First-principles data

When CuAu-type InGaP2 (-2% equibiaxial strain in (001)) is calculated with GGA-PBEsol, the atomic volume is 22 Å³/atom.
When NiSbS (P213) is calculated with DFT-LDA, the atomic volume is 16 Å³/atom. Measurements on it find a volume of 17.41 Å³/atom (diffraction).